First-principles data

Within PET-OMAD-S (machine-learned potential), trigonal Mg6S3Te2Se [P31m, trigonal] (+0.5% biaxial strain parallel to (0001)) is found to have a volume of 26.5 Å³ per atom.
trigonal SnSSe [P-3m1, trigonal] (biaxially strained by +1.5% in the (0001) plane, cell otherwise fixed) was studied in PBE+D3(BJ), where its average electron effective mass equals 0.33 m₀.
A sheet of ZnGeI4 was studied in PW91 (remark: doubtful: it includes the strain energy of another functional's geometry), where its formation energy per atom equals -0.53 eV atom⁻¹.
cubic Ti3Ir [Pm-3n, cubic] (at the lattice parameters of Ti3Hg) was studied in r2SCAN meta-GGA, where its average distance from each atom to its closest neighbor equals 2.664 Å and its average of the 12 shortest interatomic distances from the Ir site equals 2.893 Å.
When GeO2 (P42/mnm) is measured, the electronic permittivity is 4.1 (in the basal plane). Within DFT (PBEsol), tetragonal GeO2 [I41/amd, tetragonal] is found to have a lowest ω_opt(Γ) (< 0 if imaginary) of 191.5 1/cm and a mean high-frequency relative permittivity of 4.037.
tetragonal TiNbN2 [P4/mmm, tetragonal] (+2.4% biaxial strain parallel to (110)) was studied in DFT-LDA, where its volume equals 10.2 Å³ per atom.
WMoN2 [Pmm2] (+3% biaxial strain in the (001) plane) was studied in DFT (PBE), where its lowest ω_opt(Γ) (< 0 if imaginary) equals -120.9 1/cm.
Within DFT (PBE), tetragonal BaCaHf2O6 [P4/mmm, tetragonal] is found to have a theoretical minimum vertical band gap of 4.037 eV.
trigonal Cu2GaAlO4 [P-3m1, trigonal] was studied in PBEsol+U (remark: doubtful), where its harmonic average of the effective mass of holes over crystal directions equals 2.946 m₀.
Experimentally, SnO2 (rutile, P42/mnm) has a band gap of 3.5 eV. rhombohedral SnO2 [R32, rhombohedral] was studied in r2SCAN meta-GGA, where its theoretical minimum vertical band gap equals 2.603 eV.
Within DFT (PBE), trigonal Mg3SSeTe [P3m1, trigonal] ([11-20] axis strained uniaxially by +1%) is found to have a theoretical minimum vertical band gap of 1.396 eV.
hexagonal RbMgF3 [P63/mmc] was studied in PBE0@PBE, where its theoretical band gap Eg equals 10.06 eV.
CrB-type SrSi (+1.2% biaxial strain parallel to (100)) was studied in DFT (PBE), where its D(E) averaged from about 0.2 eV below to about 0.2 eV above EF equals 0.375 states/eV per atom, its elastic strain energy equals 2.099 meV per atom and its mean in-plane stress (negative in compression) equals 0.986 GPa.
rhombohedral Al5PAs2Sb2 [R3m, rhombohedral] was studied in DFT (PBEsol), where its harmonic average of the effective mass of holes over crystal directions equals 0.259 m₀.
tetragonal KCuMnS2 [I-4m2, tetragonal] was studied in DFT (PBEsol), where its lattice parameter a equals 3.881 Å, its lattice constant c equals 13.12 Å, its density ρ equals 3.725 g/cc and its average distance from each atom to its closest neighbor equals 2.574 Å.
tetragonal SnSi2CGe2 [I-4m2, tetragonal] (-0.8% biaxial strain parallel to (001)) was studied in r2SCAN meta-GGA, where its volume equals 18.9 Å³ per atom.